Ti2O(PO4)2 (C2/m); DFT-r2SCAN (remark: without LO-TO splitting); highest phonon wavenumber at q = 0 (without LO–TO splitting) 1149 cm^-1
Y3InO (Pm-3m); DFT-r2SCAN (remark: without LO-TO splitting); highest phonon wavenumber at q = 0 (without LO–TO splitting) 386 cm^-1
Ag1 O6 Ru1 Te1 (P-31c); DFT-r2SCAN (remark: without LO-TO splitting); highest phonon wavenumber at q = 0 (without LO–TO splitting) 653 cm^-1
Bi2S3 (C2/m); r2SCAN+rVV10 (remark: without LO-TO splitting); highest phonon wavenumber at q = 0 (without LO–TO splitting) 288 cm^-1
BaSnSi3O9 (P-6c2); DFT-r2SCAN (remark: without LO-TO splitting); highest phonon wavenumber at q = 0 (without LO–TO splitting) 1124 cm^-1
Mg3 O6 Se1 (R-3); DFT-r2SCAN (remark: without LO-TO splitting); highest phonon wavenumber at q = 0 (without LO–TO splitting) 772 cm^-1
Cr3 S1 Se3 (Cm); DFT-r2SCAN (remark: without LO-TO splitting); highest phonon wavenumber at q = 0 (without LO–TO splitting) 315 cm^-1
EuPtSi (P213); DFT-r2SCAN (remark: without LO-TO splitting); highest phonon wavenumber at q = 0 (without LO–TO splitting) 402 cm^-1
C1 K2 Mn3 O11 V2 (P6_3/m); r2SCAN+U (remark: without LO-TO splitting); highest phonon wavenumber at q = 0 (without LO–TO splitting) 1434 cm^-1
Au3 Fr1 Rb2 Sb2 (R-3m); r2SCAN+rVV10 (remark: without LO-TO splitting); highest phonon wavenumber at q = 0 (without LO–TO splitting) 188 cm^-1
F7 Li1 Sb2 (Pnma); r2SCAN+rVV10 (remark: without LO-TO splitting); highest phonon wavenumber at q = 0 (without LO–TO splitting) 617 cm^-1
Ba1 F3 O2 (P-1); r2SCAN+rVV10 (remark: without LO-TO splitting); highest phonon wavenumber at q = 0 (without LO–TO splitting) 1660 cm^-1
α-NbO2; DFT-r2SCAN (remark: without LO-TO splitting); highest phonon wavenumber at q = 0 (without LO–TO splitting) 777 cm^-1
Ba6 S3 Se2 Te1 (C2/m); r2SCAN+rVV10 (remark: without LO-TO splitting); highest phonon wavenumber at q = 0 (without LO–TO splitting) 198 cm^-1
NaH2PO4·2H2O (P2_12_12_1); DFT-r2SCAN (remark: without LO-TO splitting); highest phonon wavenumber at q = 0 (without LO–TO splitting) 3720 cm^-1
MgSO4·H2O (C2/c); DFT-r2SCAN (remark: without LO-TO splitting); highest phonon wavenumber at q = 0 (without LO–TO splitting) 3327 cm^-1; vs experiment: highest zone-centre phonon = 3388 cm⁻¹ (powder, 295 K, Raman)
FeRhNbO6 (P42nm); PBEsol+U (remark: without LO-TO splitting); highest phonon wavenumber at q = 0 (without LO–TO splitting) 778 cm^-1
Ni3(BO3)2 (Pnnm); r2SCAN+U (remark: without LO-TO splitting); highest phonon wavenumber at q = 0 (without LO–TO splitting) 1277 cm^-1
Ba2InGaS5 (Cmc21); r2SCAN+rVV10 (remark: without LO-TO splitting); highest phonon wavenumber at q = 0 (without LO–TO splitting) 389 cm^-1
PtSnS4 (C2/m); r2SCAN+rVV10 (remark: without LO-TO splitting); highest phonon wavenumber at q = 0 (without LO–TO splitting) 345 cm^-1
Cs2 Ge1 Se3 (C2/m); r2SCAN+rVV10 (remark: without LO-TO splitting); highest phonon wavenumber at q = 0 (without LO–TO splitting) 314 cm^-1
Ga2 Ge1 O4 (Ama2); DFT-r2SCAN (remark: without LO-TO splitting); highest phonon wavenumber at q = 0 (without LO–TO splitting) 874 cm^-1
beta-Bi2O3; DFT-r2SCAN (remark: without LO-TO splitting); highest phonon wavenumber at q = 0 (without LO–TO splitting) 634 cm^-1
La2 O2 Te1 (P6_3/mmc); DFT-r2SCAN (remark: without LO-TO splitting); highest phonon wavenumber at q = 0 (without LO–TO splitting) 523 cm^-1